Calculated properties

Ta₂O₅ (Cmmm, #65) was studied in DFT (PBEsol), where its mean atomic volume equals 14 Å3/atom. When Ta2O5 (Pmmm) is measured, the volume is 12.73 Å³/atom (diffraction). Within DFT (PBEsol), ceria (CeO₂) (Fm3̄m, #225) is found to have a mean atomic volume of 13 Å3/atom. As measured, CeO2 (Fm-3m) has a volume of 13.18 Å³/atom (298 K, diffraction). Ta₃TiGe₂Si₆ (C2, #5) was studied in DFT (PBE), where its mean atomic volume equals 15 Å3/atom. Cd₈S₄TeSe₃ (P3m1, #156) was studied in Stillinger-Weber (force field), where its mean atomic volume equals 27 Å3/atom. Ta₂S₅ (Pmmn, #59) was studied in DFT (PBEsol), where its mean atomic volume equals 25 Å3/atom. LiAg2 (P-3m1) was studied in optB88-vdW, where its mean atomic volume equals 17 Å3/atom. TaW₅Nb₂C₆ (Pm, #6) was studied in PET-OMat-S (machine-learned potential), where its mean atomic volume equals 12 Å3/atom. Mg₂ZnSiO₅ (Cmme, #67) was studied in DFT (PBE), where its mean atomic volume equals 11 Å3/atom.